Calculated properties

We ran GGA-PBEsol on Ga2O5Sr2 in Immm and found that its cell volume per atom is 21 A^3/atom.

When WSi2 in Pnma (-0.8% biaxial strain in the (001) plane) is calculated with PET-OMat-S (machine-learned potential), the E_strain is 2.419 meV per atom and the ⟨σ∥⟩ (tension positive) is -3.433 GPa.

When TiW2O8 in P-3m1 (on the lattice of ZrW2O8) is calculated with rev-vdW-DF2, the electron effective mass is 0.97 m0.

We ran EAM (force field) on AgCu in P4/mmm (remark: doubtful: it relaxed to a cell whose proportions differ from the given one's by over 8%) and found that its G_Hill is 46.15 GPa, its Young's modulus E in the Hill approximation is 124.6 GPa, its single-crystal elastic constant C11 is 272.5 GPa, its single-crystal elastic constant C12 is 71.20 GPa, its single-crystal elastic constant C13 is 109.9 GPa and its single-crystal elastic constant C33 is 149.1 GPa.

We ran PET-OMat-S (machine-learned potential) on ordered Mg0.5Cd0.5Te in R3m and found that its cell volume per atom is 35 A^3/atom.

We ran r²SCAN+D3(BJ) on alpha-O in C2/m (started as C2/c) and found that its bulk modulus B0 is 4 GPa. Experiment gives it a bulk modulus of 3.6 GPa (at 8 K, from the isothermal compressibility).

We ran PET-OMat-S (machine-learned potential) on Zr3NbCN3 in Amm2 (remark: without LO-TO splitting) and found that its highest optical phonon frequency at Γ is 610 cm⁻¹.

When CrNi6Sn in P4/mmm is calculated with MS0 (remark: doubtful), the cell volume per atom is 12 A^3/atom.